Simulation summary

We ran r2SCAN+rVV10 on Nd2SiS (space group Cmcm, No. 63) (remark: 4f moments left out) and found that its net spin moment is 0.0 Bohr magnetons per atom.
We ran r2SCAN on CsNaSi2O5 (space group Pna21, No. 33) and found that its volume is 16 Å3/atom. Experimentally, CsNaSi2O5 (Pna21) has a volume of 15.50 Å³/atom (diffraction).
We ran r2SCAN+rVV10 on V3WO4(PO4)4 (space group P2) and found that its crystallographic density Dx is 4.21 g/cm³, its ΔE vs. competing phases is 1 meV/atom, its cohesive energy Ec is 5.82 eV atom⁻¹ and its Fermi-level density of states is 0.35 per eV per atom.
When the (11-2) surface plane of Fe4Ir3 (space group C2/m, No. 12) is calculated with r2SCAN, the γ_surf is 2.3 J m-2.
We ran DD-r2SCANH with spin-orbit coupling on CuCdAlTe3 (space group C2221, No. 20) and found that its computed energy gap is 1.9 eV.
We ran r2SCAN on Ni4Cu3 (space group I4/mmm, No. 139) and found that its volume is 11 Å3/atom.
When the (21-31) surface plane of In6WO12 (space group R-3, No. 148) is calculated with PBEsol (remark: perhaps lowered by a distortion), the γ_surf is 0.9 J m-2.
When Y3AlSe6 (space group Cmc21) is calculated with r2SCAN+rVV10, the bulk modulus B0 is 60 GPa.
When Ir2Hg2B (space group Cmcm, No. 63) is calculated with r2SCAN, the crystallographic density Dx is 17.40 g/cm³, the ΔE vs. competing phases is 209 meV/atom, the cohesive energy Ec is 4.19 eV atom⁻¹ and the Fermi-level density of states is 0.30 per eV per atom.
We ran PBEsol on layered perovskite Sr2RuO4 (space group I4/mmm) and found that its net spin moment is 0.0 Bohr magnetons per atom.
When the (102) surface of Sn2Te3 (space group Pnma) is calculated with r2SCAN+rVV10, the γ_surf is 0.3 J m-2.
When Ba2PBr (space group R-3m, No. 166) is calculated with r2SCAN, the self-trapped hole (STH) binding energy is 0.26 eV and the STH level depth is 0.61 eV.
We ran r2SCAN+rVV10 on the (211) surface plane of SrCuGa (space group P213, No. 198) and found that its γ_surf is 1.0 J m-2.
When Ba2Zr3S8 (space group C2/m) is calculated with r2SCAN+rVV10, the crystallographic density Dx is 3.96 g/cm³, the ΔE vs. competing phases is 139 meV/atom and the cohesive energy Ec is 5.56 eV atom⁻¹.
We ran r2SCAN on the (11-20) surface plane of ZnTiN2 (space group P3m1, No. 156) and found that its γ_surf is 1.5 J m-2.
We ran r2SCAN+DMFT on the frontier bands at 600 K, paramagnetic on pyrochlore Lu2V2O7 (bands: r2scan, kelvin: 600) and found that its Eg from paramagnetic frontier-band DMFT is 2.0 eV and its long-lived local moment along one axis from paramagnetic DMFT on the frontier bands is 1 μ_B.